crystal, space group, case, theory, remark, result, measured
Mn atom inserted into amorphous SiO2, -, Fermi level at the middle of the band gap, r2SCAN, not checked against measurements; a learned potential made the glass, preferred charge state 1 e, -
polar orthorhombic (Pca21) HfO2 with Dy on 6.25% of the cation sites and compensating vacancies on 1.56% of the O sites, -, "no applied stress, one quasirandom Hf30Dy2O63 supercell, lowest-energy route found for polarity inversion of 32 f.u., path unconstrained", LDA, not checked against measurements, polarization switching barrier 49.1 meV per formula unit, -
OH-terminated amorphous TiO2 (4.1 OH nm⁻²), -, "reaction O-H* + Ru(EtCp)2 → O-Ru(EtCp)* + EtCpH (Ru(EtCp)2 = bis(ethylcyclopentadienyl)ruthenium) at a full inhibitor layer of acetic acid (bound by AcOH + OH* → C2H3O2* + H2O; 4.1 per nm²), less one molecule per cell,, 1.46 nm² periodic slab model", HSE06-D3(BJ)//r2SCAN+rVV10, not checked against measurements; an unconfirmed saddle; one patch of a glass that a learned potential made, "saddle-point energy relative to the isolated reactants 1.09 eV; activation barrier relative to the adsorbed state 2.37 eV; transition-state destabilization by the inhibitor (positive if raised), inhibited minus uninhibited surface at their respective best sites 0.76 eV", -
wurtzite GaN doped with 16.7% In on the cation sites, -, "(0001)-oriented film at -3% biaxial strain, single Ga40In8N48 special quasirandom structure, monodomain", r2SCAN, the same calculation in r2SCAN+rVV10 missed its lab check, "effective thin-film piezoelectric coefficient d33,f (substrate-clamped, along the surface normal) 1.17 pm/V", -
ferroelectric LiNbO3, R3c, Mo on Li's site, DD-RSH-CAM, less sure for a partly filled d or f shell; an unsure finite-size correction; a charge may not be stable, (5+/4+) level relative to the valence band maximum 3.18 eV; (5+/4+) level's depth below the conduction band minimum 3.11 eV, -
wurtzite ZnO doped with 25% Be on the cation sites, -, "(0001)-oriented film at 0% biaxial strain, single Zn36Be12O48 special quasirandom structure, monodomain", PBEsol, not checked against measurements, elastic constant C11 234 GPa; elastic constant C12 125 GPa; elastic constant C13 109 GPa; elastic constant C33 245 GPa; elastic constant C44 49 GPa, -
aqueous [Ta(CH4N2O)(OH)5], -, "octahedral, singlet, ligand bound by 1 carbonyl O; ligand, in any protonation state: urea", ωB97M-V/SMD//B3LYP-D4 with 12 explicit outer waters, -, net intrinsic atomic orbital charge of the outer-sphere water molecules 0.01 e, -
"amorphous MoO3 with 4.1 OH per nm² (a model of molybdenum's native oxide), carrying the product of O-H* + MoO2Cl2 → O-MoO2Cl* + HCl", -, "reaction MoO2Cl* + H2 → (MoO2Cl·H2)* (with its H-H bond parted), 1.46 nm² periodic slab model", r2SCAN+rVV10, not checked against measurements; one patch of a glass that a learned potential made; the path was followed in a higher electronic state; the precursor's own reaction is doubtful, "reaction energy with the products still adsorbed, referenced to the separated reactants -0.98 eV", -
amorphous indium-gallium oxide (1:1 In:Ga), -, "O atom (of a hydroxyl; neighbours In at 2.26 Å (which has 6 O), In at 2.28 Å (5 O), In at 2.33 Å (6 O); H at 0.980 Å; 0.98 Å from the defect) at interstitial H (charge +1; as a hydroxyl; nearest metals In at 2.7 Å, In at 2.7 Å, Ga at 2.8 Å, In at 2.8 Å and In at 2.9 Å)", LAK on r2SCAN geometries, such values missed their lab check; a learned potential made the glass; includes a lasting rearrangement of the glass, NQCC C_Q for ¹⁷O -5.57 MHz; EFG tensor asymmetry 0.23, -
HI on the mixed aluminum/rhodium-terminated RhAl (110) surface, -, -, r2SCAN+rVV10//rev-vdW-DF2, "the same calculation in rev-vdW-DF2 missed its lab check on binding energies; some starts fell apart, so it may be short-lived", adsorption free energy in the harmonic approximation at 200 °C and 10 Pa 0.31 eV; adsorption free energy in the harmonic approximation at 300 °C and 10 Pa 0.53 eV; adsorption free energy in the harmonic approximation at 400 °C and 10 Pa 0.74 eV, -
oxygen vacancy in amorphous InGaZnO4, -, "sample size 64 (sites that can act as electron traps), Fermi level at EC", DD-PBE0, a learned potential made the glass; not checked against measurements, fraction of sites with stable charge state 0 78 %; fraction of sites with stable charge state +2 22 %, -
wurtzite GaN doped with 8.33% Sc on the cation sites, -, "(0001)-oriented film at 0% biaxial strain, single Ga44Sc4N48 special quasirandom structure, monodomain", PBEsol, not checked against measurements, piezoelectric stress coefficient e33 0.95 C/m²; piezoelectric stress coefficient e31 -0.46 C/m²; piezoelectric stress coefficient e15 -0.29 C/m²; effective e31 of a clamped film -0.75 C/m², -
O-atom transfer MoI4(g) + N2O(g) → MoOI4(g) + N2(g), -, -, ωB97M-V//ωB97X-D3(BJ), spin-contaminated, Eckart tunneling correction factor for the highest transition state on the singlet pathway at 100 °C 16; Eckart tunneling correction factor for the highest transition state on the singlet pathway at 200 °C 3.8; Eckart tunneling correction factor for the highest transition state on the singlet pathway at 300 °C 2.3; Eckart tunneling correction factor for the highest transition state on the singlet pathway at 400 °C 1.8, -
isolated Li⁰–Se⁰ atom pair, -, "lowest-energy electronic solution found, head-on encounter, energy as ECM", scalar-relativistic r2SCAN, not checked against measurements, internuclear separation at closest approach for E = 1 eV 1.531 Å; internuclear separation at closest approach for E = 3 eV 1.422 Å; internuclear separation at closest approach for E = 10 eV 1.205 Å; internuclear separation at closest approach for E = 30 eV 0.934 Å; internuclear separation at closest approach for E = 100 eV 0.667 Å; internuclear separation at closest approach for E = 300 eV 0.4672 Å, -
gas-phase reaction [InI3]2 → 2 InI3, -, -, a collision-limit estimate on r2SCAN-D4//PBE0-D3(BJ), not checked against measurements, upper bound on log10(k∞/s⁻¹) at 200 °C 8.4; upper bound on log10(k∞/s⁻¹) at 300 °C 10.3; upper bound on log10(k∞/s⁻¹) at 400 °C 11.6, -
gaseous SCl, -, -, ωB97M-V//PBE0-D3(BJ), -, ground-state spin multiplicity 2, -
OH-terminated amorphous SiO2 (4.1 OH nm⁻²), -, "Mo(CO)6 adsorbed on a full inhibitor layer of trimethoxy(propyl)silane (bound by Si(nPr)(OMe)3 + H* → SiC5H13O2* + CH4O; 2.8 per nm²), less one molecule per cell,, supercell area 1.45 nm², p_gas = 10 Pa", transition-state theory on optB88-vdW//r2SCAN+rVV10, not checked against measurements; one patch of a glass that a learned potential made; the slab has a lower form; with estimated vibrations, "log10 of the equilibrium fractional coverage of the molecular (non-dissociated) precursor state at 250 °C, ignoring its reactions -4.4", -
gas-phase dissociative electron attachment e⁻ + SbH2(iPr) → SbH(iPr)⁻ + H, -, -, PBE0-D3(BJ)//ωB97X-D3(BJ), not checked against measurements, thermochemical reaction threshold ΔE(0 K) 1.58 eV, -
non-crystalline Si3N4 with 4.3 surface NH2 and 4.3 surface NH per square nanometer, -, "reaction [C5H7O2]* + Ru(EtCp)(dmpd) → dmpd* + [C5H7O2]Ru(EtCp) (Ru(EtCp)(dmpd) = (2,4-dimethylpentadienyl)(ethylcyclopentadienyl)ruthenium) at a full inhibitor layer of acetylacetone (enol) (bound by Hacac + NH2* → C5H7O2* + NH3; 3.4 per nm²), less one molecule per cell,, 1.16 nm² periodic slab model", r2SCAN+rVV10, "not checked against measurements; crowded by its periodic images; from a constrained structure, not a true saddle; its edge-sharing tetrahedra may be unusually reactive; one patch of a glass that a learned potential made; the slab has a lower form", activation barrier relative to the adsorbed state 7.19 eV, -
gaseous GaBrI, -, name: bromoiodogallium, ωB97M-V//ωB97X-D3(BJ), "not checked against measurements; probably a little low, as the bonds to iodine come out too short", EA_vert 2.48 eV; vertical electron detachment energy of the anion 3.58 eV, -
gas-phase ligand-exchange reaction SiCl(CH3)3 + Zn(C2H5)2 → Si(CH2CH3)(CH3)3 + Zn(C2H5)Cl, -, -, ωB97M-V//ωB97X-D3(BJ), -, Eckart tunnelling factor κ at 100 °C for the highest TS 1; Eckart tunnelling factor κ at 200 °C for the highest TS 1; Eckart tunnelling factor κ at 300 °C for the highest TS 1; Eckart tunnelling factor κ at 400 °C for the highest TS 1, -
Ge in place of one Pd atom in the top plane of the Pd(111) surface, -, -, rev-vdW-DF2, this method missed its lab check on pure metals, reaction energy ΔE for host + Ge(s) → Ge-substituted host + Pd(s) -2.06 eV; segregation energy E_seg with respect to the same type of site at a depth of 4.5 Å (negative if this site is favoured) -0.39 eV, -
hexagonal tantalum disilicide, -, -, r2SCAN, -, lattice parameter along the a axis 4.777 Å; c-axis lattice parameter 6.557 Å, "a = 4.77, c = 6.55 Å"
splitting of adsorbed MoO2I2 into adsorbed MoOI2 and one oxygen adatom on the silicon-terminated (10-11) plane of hexagonal MoSi2, -, -, rev-vdW-DF2, this method missed its lab check; it probably has a faster way to split, forward activation barrier from the adsorbed reactant 0.69 eV; transition-state energy referenced to the vapor-phase reactant -2.92 eV, -
dimerized Si(100)-(2×1) surface saturated with one H atom per dimer atom, -, "bis(ethylcyclopentadienyl)ruthenium adsorbed on a full inhibitor layer of butylphosphonic acid (bound by BuPO3H2 + H* → PC4H10O3* + H2; 5.1 per nm²), 1.18 nm² periodic slab model", r2SCAN+rVV10, not checked against measurements, non-dissociative adsorption energy (negative if bound) -0.61 eV, -
"amorphous multicomponent oxide with In, Ga and Zn cations in a mole ratio of 1:1:4", -, "Ga atom (bonded to 4 O at 1.79 to 1.91 Å), sample 1, generated by quenching, no defect introduced", r2SCAN with semicore states, such values missed their lab check; a learned potential made the glass, ⁷¹Ga C_Q -27.9 MHz, -
"thermal ALD, film: IrAl, starting surface: IrAl(110), mixed Al/Ir termination, pulse sequence: Ir(CH2CHCH2)(CO)3, Al(CH3)2Cl, H2", -, "doses: 10 Pa for 2 s then 100 Pa for 10 s then 100 Pa for 10 s, with 5 s purges", a mean-field microkinetic model on optB88-vdW//rev-vdW-DF2 (worse than guessing on published processes), "this model missed its lab check; growth from the precursor alone may be false; the model has no sink for the precursor's carbon, so any that stays limits growth; no sign that the precursor is stable", T_max of the ALD window (temperature scan from 50 to 400 °C) 400 °C, -
gas-phase dissociative electron attachment e⁻ + GaCl2(OiPr) → GaCl2⁻ + OiPr, -, -, r2SCAN-D4//ωB97X-D3(BJ), not checked against measurements, thermochemical reaction threshold ΔE(0 K) 0.57 eV, -
scission of surface-bound IrH(CO) into surface-bound IrH and CO on Ir(111), -, -, RPBE//rev-vdW-DF2, -, forward activation barrier from the adsorbed reactant 0.51 eV, -
exit-channel complex of the gas-phase TaI5 + Al(CH3)3 → Ta(CH3)I4 + Al(CH3)2I ligand exchange, -, calculated as a singlet, ωB97X-D3(BJ), -, Al-I internuclear distance for the bond formed in going from reactants to products 2.64 Å; Mayer bond order of the Al–I bond formed in the reaction 0.59, -
the reaction CH2C(C)CH2* → CH2C(C)CH* + H* on Ru(10-11), -, -, RPBE//rev-vdW-DF2, -, forward activation barrier from the adsorbed reactant 0.71 eV, -
the reaction HCO* → CH* + O* on Si-terminated C54-TiSi2(111), -, -, r2SCAN+rVV10//rev-vdW-DF2, "the same calculation in rev-vdW-DF2 missed its lab check; the surface itself rearranges; no saddle, as the path falls straight to the products", energy of the highest point on the proposed path relative to the adsorbed reactant 0.37 eV, -